formula; space group; case; theory; remark; result; measured
LuNi2B2C; I4/mmm, no. 139; uniaxial [001] strain of +1.5%, laterally clamped; LDA; -; calculated bandgap energy 0.0 eV; unstrained LuNi2B2C (I4/mmm): band gap = 0 eV (a metal, no gap)
YFCl2; C2/c; -; PET-MAD-S 1.6 (machine-learned potential); -; volume 21 Å^3/atom; -
Sc3Ga; I4/mmm; -; PBEsol; -; "a-axis lattice constant 4.211 Å; lattice parameter c 9.162 Å; density ρ 4.183 g/cm^3; nearest-neighbor distance averaged over all atoms 2.978 Å"; -
TlCdFBr2; P21/m, no. 11; (001) biaxial strain, ε∥ = +1%, ε⊥ = 0; r2SCAN; -; calculated lowest direct bandgap 3.725 eV; -
Ti4C2GeZn; P-6m2; -; WC; -; density of states N(E) averaged over approximately EF ± 0.2 eV 0.516 states/eV per atom; -
CoSi2; I4/mcm, no. 140; under 4.5 GPa pressure; HSE06; -; minimum optical phonon frequency ω_min at the Γ point (imaginary modes negative) 204.1 cm^-1; -
InAl2PAs2; Imm2, no. 44; -; WC; -; calculated lowest direct bandgap 1.414 eV; -
V2NiCu; P4/mmm; -; vdW-DF-cx; -; "density of states N(E) averaged over approximately EF ± 0.2 eV 0.977 states/eV per atom; ⟨vF⟩ 3.351 10⁵ m/s"; -
LiAlS2; I-42d, no. 122; -; EV93; -; CBM effective mass 0.47 m0; -
double perovskite Ca3WO6; -; -1.2% biaxial strain parallel to (100); r2SCAN; without LO-TO splitting; highest phonon wavenumber at q = 0 (without LO–TO splitting) 822 cm^-1; unstrained Ca3WO6 (P21/c): highest zone-centre phonon = 810 cm⁻¹ (polycrystal, Raman)
Li3Ta2NbO9; Cmmm, no. 65; -; r2SCAN; -; CBM effective mass 0.45 m0; -
Zn6S5Se; C2/m; -; LDA; -; density of states N(E) averaged over approximately EF ± 0.4 eV 0.311 states/eV per atom; -